[DFT-PBEsol] KScTe₂ (R-3m): elastic Debye temperature = 220.6 K
[DFT-PBEsol] Hf2TiN3 (P-3m1): resistivity times mean free path, ρλ (along c) = 8.400 10⁻¹⁶ Ω m²
[PW91] theta-Al₂Cu (I4/mcm): density of states within about 0.4 eV of the Fermi level = 0.335 states/eV per atom
[DFT (r2SCAN)] cubic BAs (F-43m), -2.4% biaxial strain in the (001) plane: electron effective mass = 0.28 electron masses
[PET-OMAD-S (machine-learned potential)] rock-salt HfN, at 6 GPa: shear modulus (Hill average) = 163.0 GPa, Young's modulus (Hill average) = 405.6 GPa, elastic constant C11 = 624.1 GPa, elastic constant C12 = 84.58 GPa, elastic constant C44 = 114.8 GPa, Poisson's ratio (Hill average) = 0.244; vs measured: HfN (Fm-3m) at ambient pressure: C44 150 GPa (295 K, neutron scattering), Poisson's ratio 0.28 (sound velocity); HfN (cubic, Fm-3m) at ambient pressure: shear modulus 202 GPa; HfN (rock salt, Fm-3m) at ambient pressure: Young's modulus 498 GPa (orientation average from single-crystal elastic constants), C11 679 GPa, C12 119 GPa
[WC] CsCl-type RuGa: density of states within about 0.2 eV of the Fermi level = 0.893 states/eV per atom, mean Fermi velocity = 4.805 10⁵ m/s, Drude plasma energy (mean over directions) = 7.547 eV, resistivity times mean free path, ρλ (mean over directions) = 5.689 10⁻¹⁶ Ω m²
[DFT (r2SCAN)] V (Im-3m), +1.5% biaxial strain in the (110) plane, other dimensions held: density of states within about 0.2 eV of the Fermi level = 1.714 states/eV per atom, mean Fermi velocity = 3.998 10⁵ m/s, Drude plasma energy (mean over directions) = 7.946 eV, resistivity times mean free path, ρλ (mean over directions) = 3.637 10⁻¹⁶ Ω m², energy relative to the unstrained cell = 7.549 meV/atom, mean in-plane stress, positive in tension = 5.592 GPa; vs measured: unstrained V (Im-3m): plasma energy 4.9 eV (295 K, Drude fit)
[PET-MAD-S 1.6 (machine-learned potential)] 3C-SiC (F-43m), +1% uniaxial strain along [110]: mean lattice thermal conductivity at 300 K = 456.0 W/(m K), mean lattice thermal conductivity at 300 K with a single isotope of each element = 518.0 W/(m K); vs measured: unstrained SiC (β (3C), F-43m): thermal conductivity 490 W/(m K) (single crystal, 300 K)
[DFT (r2SCAN)] TaRhAl₂ (P4/mmm): bulk modulus = 184 GPa
[DFT-PBEsol] ordered Ta₀.₄Nb₀.₆ (R-3m): bulk modulus = 193 GPa
[DFT-PBEsol] MgTiSe3 (R-3): volume = 21.7 Å³ per atom
[GW (G0W0@PBE)] antifluorite Na₂S (Fm-3m), at 4 GPa: calculated band gap = 4.69 eV
[DFT (r2SCAN)] anatase (TiO₂), at 2.5 GPa: electron effective mass = 0.61 electron masses; vs measured: TiO2 (anatase, I41/amd) at ambient pressure: electron mass 1 m_e (approximate)
[DFT (LDA)] In₂GaPAs₂ (I-4m2): volume = 24.6 Å³ per atom
[DFT-PBEsol] TiTaRe2 (P4mm): calculated band gap = 0.00 eV
[DFT-PBEsol] In (I4/mmm): density of states within about 0.2 eV of the Fermi level = 0.452 states/eV per atom, mean Fermi velocity = 15.23 10⁵ m/s, shear modulus (Hill average) = 4.32 GPa, Young's modulus (Hill average) = 12.54 GPa, elastic constant C11 = 49.35 GPa, elastic constant C12 = 39.85 GPa; vs measured: shear modulus 3.68 GPa (A6), Young's modulus 10.8 GPa (face-centred tetragonal), C11 45.2 GPa (tetragonal, single crystal), C12 39.4 GPa (tetragonal, single crystal, 300 K, adiabatic)